Computed values

Formula & Space group & Functional & Volume per atom [Å3/atom] & experimental value \\
\hline
cubic InP & F$\bar{4}$3m, No. 216 & LDA & 24.6 & volume = 25.41 Å³/atom (diffraction) \\